Experiment gives SiO2 (P42/mnm) an optical gap of 8.75 eV (single crystal, 290 K, optical absorption threshold). According to HSE06@PBE, SiO2 (No. 33) has a calculated smallest direct gap of 7.444 eV. According to DFT-PBEsol, Cu2SiO4 (No. 141) (+1.5% uniaxial strain along [001], other dimensions held) has a mean distance to the nearest neighbour of 1.728 Å, a shortest distance from O to its first shell of neighbours of 1.649 Å and a longest distance from O to its first shell of neighbours of 1.649 Å.